Computed values

Crystal & Symmetry & System & Theory & Computed band-gap energy [eV] & measured \\
\hline
Ge$_2$MgS$_2$Se & I4/mmm & - & HSE & 0.87 & - \\
perovskite potassium zinc fluoride & - & -1.5% biaxial strain in the (001) plane & HSE & 6.24 & - \\
In$_2$NiSc$_2$ & Fmmm & - & HSE12s & 0.00 & - \\
Ga2O3 & R-3 & - & HSE & 4.61 & Ga2O3 (monoclinic, C2/m): band gap 4.9 eV \\
B19 PtV & - & - & WC & 0.00 & - \\
SSe$_2$TeZn$_4$ & Pm & - & RS-DDH & 2.42 & - \\
Cd2SnGeAs4 & I-4 & - & GGA-PBEsol & 0.00 & - \\
Ba4Au2AsP & P2/m & - & GGA-PBEsol & 0.52 & - \\
Cu$_3$Sn & P6$_3$/mmc & +3% biaxial strain in the (11-20) plane, other dimensions held & LDA (VWN) & 0.00 & unstrained Cu3Sn (Cmcm): band gap 0 eV (metallic, no gap) \\
F$_2$LaS$_2$Sb & Pmn2$_1$ & +2.25% biaxial strain in the (001) plane & HSE & 2.44 & - \\
BeLi$_2$S$_4$Sn & I-4 & on the lattice of Li2BeSnSe4 & HSE & 3.39 & - \\
F$_6$NO$_2$Os & Cmmm & at 6 GPa & r2SCAN+D3(BJ) & 1.79 & - \\
AgBr$_3$Mg & R-3 & - & PBEsol+D3(BJ) & 2.63 & - \\
HgSeSn$_3$Te$_3$ & Amm2 & - & LAK & 0.00 & - \\
MgPb$_3$S$_4$ & R-3m & - & HSE & 0.83 & - \\
In2AlBN4 & I-4 & - & HSE & 2.56 & - \\
CaCl$_4$CsRb & I4mm & +2.4% biaxial strain in the (001) plane, other dimensions held & GGA-PBEsol & 4.86 & - \\
half-Heusler GeIrNb & - & +3% uniaxial strain along [111], other dimensions held & r2SCAN50 & 3.56 & - \\
Ti10PbSi & C2/m & - & HISS & 0.00 & - \\
Nb$_2$ScZn & P4/mmm & - & HISS & 0.00 & - \\
GaAl2P2As & I-4m2 & +4.5% biaxial strain in the (001) plane, other dimensions held & GGA-PBEsol & 1.18 & - \\
BaCaSe$_2$ & P6$_3$/mmc & on the lattice of BaCaS2 & WC & 1.45 & - \\
Zr2AuGa & Pmmm & - & HSE & 0.00 & - \\
CoHfRuSc & F-43m & - & AM05 & 0.00 & - \\